lanthanum(III) oxide (La2O3) (P6/mmm), +2% equibiaxial strain in (0001) by MACE-MPA-0 (machine-learned potential) → cell volume per atom 23.6 A^3/atom [observed: unstrained La2O3 (Ia-3): volume 18.62 Å³/atom (diffraction)]